Simulation summary

* In<sub>5</sub>Ru<sub>2</sub>Zr<sub>4</sub> [P2/m, No. 10]: r2SCAN elastic shear modulus 51 GPa, Young's modulus E 131 GPa
* orthorhombic HfCaO<sub>3</sub>: PBEsol mean specific surface energy of the Wulff polyhedron 1.35 J/m^2, percentage area of the main crystallographic form in the equilibrium habit 41 %, flatness of the equilibrium crystal habit 1.01, degree of elongation of the equilibrium particle shape 1.04, sphericity of the Wulff shape 0.94, 5 nm particle formation energy -3.294 eV atom⁻¹
* RuGd<sub>3</sub>O<sub>7</sub> [Cmc2<sub>1</sub>, No. 36], (110) facet: r2SCAN surface energy per unit area 1.2 J/m^2
* Bi<sub>3</sub>O<sub>2</sub>S<sub>3</sub> [I4/mmm, No. 139]: G0W0 with spin-orbit coupling calculated energy gap 0.6 eV
* monoclinic MnWO4 [P2/c], (0 1 0) slab: r2SCAN+U+rVV10 surface energy per unit area 0.7 J/m^2
* BeZn<sub>3</sub>O<sub>4</sub> [I-42m, No. 121], Au<sub>Zn</sub> center: r2SCAN, against HSE06's band edges donor ionization energy 2.27 eV, acceptor energy level E<sub>A</sub> measured from the top of the valence band 2.06 eV, depth of the defect's deepest level from the nearer band edge 1.33 eV
* TlLu<sub>3</sub>C [Pm-3m, No. 221]: r2SCAN ρ<sub>calc</sub> 11.49 g/cm³, formation energy ΔE<sub>cp</sub> relative to the most competing phases -176 meV/atom, cohesive energy per atom 5.18 eV atom⁻¹, electronic density of states at the Fermi level N(E<sub>F</sub>) 0.05 per eV per atom
* Cu2B2SeS3 [C2]: r2SCAN net spin moment 0.0 μ_B/atom
* In<sub>8</sub>NiAs<sub>7</sub>S<sub>32</sub> [C2, No. 5]: r2SCAN+rVV10 atomic volume 25 Å³ per atom
* B2 OsTi [Pm-3m, No. 221]: r2SCAN atomic volume 15 Å³ per atom [experiment: volume 14.47 Å³/atom (diffraction)]
* Pt<sub>3</sub>Y<sub>5</sub> [P6<sub>3</sub>/mcm, No. 193]: r2SCAN+rVV10 heat of formation -1.0 eV atom⁻¹
* MoCaO<sub>4</sub> [I4<sub>1</sub>/amd, No. 141]: HSE06 calculated energy gap 5.3 eV [experiment: MoCaO4 (I41/a): band gap 4.76 eV (single crystal, optical absorption edge)]
* Al<sub>3</sub>Co<sub>4</sub>Ge [R-3m, No. 166]: r2SCAN maximum on-site magnetic moment 0.79 Bohr magnetons, saturation magnetization 0.00 T, absolute spin polarisation at the Fermi level 0.00 %, energy advantage of parallel spin alignment over the best alternative arrangement -13 meV per magnetic atom
* Sn<sub>2</sub>Pt<sub>5</sub> [P4/mmm, No. 123]: r2SCAN atomic volume 18 Å³ per atom
* Be<sub>2</sub>MgN<sub>2</sub> [P-3m1, No. 164]: HSE06 calculated energy gap 5.4 eV
* alpha′-CoFe: r2SCAN elastic shear modulus 118 GPa, Young's modulus E 296 GPa